DFT results

1. ZrTiN2(001) (space group #141), film thickness 10.9 Å: HSE06 hybrid DFT (remark: doubtful: it includes the strain energy of another functional's geometry) surface formation energy 1.46 J m-2
2. SrRuSi3 (space group #107), As-on-Si substitution (As_Si) (4-fold site), 1/27 substitution: rMS-RPBEl mean density of states in a window of roughly ±0.4 eV centred on EF 0.485 states/eV per atom
3. La3MnGa3Ge2 (space group #189): DFT (PBEsol) (remark: not the ground state) lowest zone-center optical phonon frequency (negative if imaginary) 78.55 cm-1
4. TaWMo3 (space group #107): SevenNet-0 (machine-learned potential) c44 14.80 GPa, Poisson's ratio from the Hill-averaged bulk and shear moduli 0.451
5. LaInF6 (space group #225), neutral H interstitial (H_i), simulation box of 32 atoms: r2SCAN meta-GGA M_tot per cell 1 Bohr magnetons
6. Y3RhNi (space group P21/m), (010) surface, 7.9 Å film: r²SCAN+rVV10 mean density of states in a window of roughly ±0.2 eV centred on EF 0.819 states/eV per atom
7. ZrS2I2 (space group C2/m), sheet, 4 layers: HSE06+D3 energy of cleavage 0.15 J m-2
8. SrMgZn(100) (space group #129), film thickness 9.0 Å: HSE03 WF 2.85 eV
9. Mo2SSe2Te (space group #8), freestanding sheet, 2-layer-thick film: HSE06+D3 nearest-neighbor distance averaged over all atoms 2.476 Å, thickness d from the bottommost to the topmost atom 10.34 Å, average spacing between neighboring layers 6.949 Å
10. Mg2Ga(10-10) (space group #155), film thickness 9.2 Å: MACE-MPA-0 (machine-learned potential) surface formation energy 0.62 J m-2
11. CaSbF6(10-10) (space group #148), film thickness 8.7 Å: DFT (PBEsol) nearest-neighbor distance averaged over all atoms 1.987 Å, height difference between the highest and lowest nuclei in the film 10.18 Å, smallest interatomic separation 1.876 Å
12. SrRu2O6(11-20) (space group #162), film thickness 5.2 Å: HSEsol theoretical energy band gap 0.91 eV [measured: bulk SrRu2O6 (P-31m): band gap 0.4 eV (single crystal, 10 K, Ru L3 RIXS)]
13. In5GaP5As (space group #25), neutral P vacancy defect (Vac_P) (site 4 of 5), simulation box of 24 atoms: r2SCAN meta-GGA average outward displacement of the defect's nearest neighbors -0.098 Å, max. displacement of host atoms 0.674 Å
14. Fe4Pt2Pd3(100) (space group #12), film thickness 8.0 Å: HSE12s WF 4.23 eV
15. RuRhPt2Al4 (space group #99), Au-on-Ru substitution (Au_Ru), 1/4 substitution: optB88-vdW mean density of states in a window of roughly ±0.4 eV centred on EF 0.349 states/eV per atom
16. BeZnTe2 (space group #26): DFT (PBEsol) a-axis lattice constant 4.107 Å, b-axis lattice constant 7.143 Å, cell length c 6.786 Å, calculated density 5.499 g cm⁻³, nearest-neighbor distance averaged over all atoms 2.480 Å, mean interatomic distance between tellurium and its 4 nearest neighbouring atoms 2.531 Å
17. Ta8Pt (space group #69): HSE06 hybrid DFT (remark: doubtful: it includes the strain energy of another functional's geometry) heat of formation -0.19 eV atom⁻¹
18. PbCd3SeS3 (space group #8): r2SCAN meta-GGA heat of formation -0.70 eV atom⁻¹
19. InPd2SnBi (space group #12): optB88-vdW theoretical energy band gap 0.00 eV
20. MgZrTiO5 (space group C2/m): SevenNet-l3i5 (machine-learned potential) (remark: without LO-TO splitting) top zone-centre optical mode 725 cm-1
21. trirutile Cr2WO6(100), film thickness 6.8 Å: DFT (PBEsol) (remark: not the ground state) surface formation energy 1.31 J m-2
22. SnZrBr6 (space group #12): rVV10 (remark: doubtful) directional harmonic mean hole mass ⟨1/mh*⟩⁻¹ 0.465 mₑ
23. Ga7HgP4As4 (space group #1), near configuration: DFT-LDA theoretical HOMO-LUMO gap 0.000 eV
24. Y2Rh3Cu (space group R-3m), neutral Rh vacancy, 24-atom cell, from the pure elements: vdW-DF2 (remark: doubtful: it includes the strain energy of another functional's geometry) formation energy 1.47 eV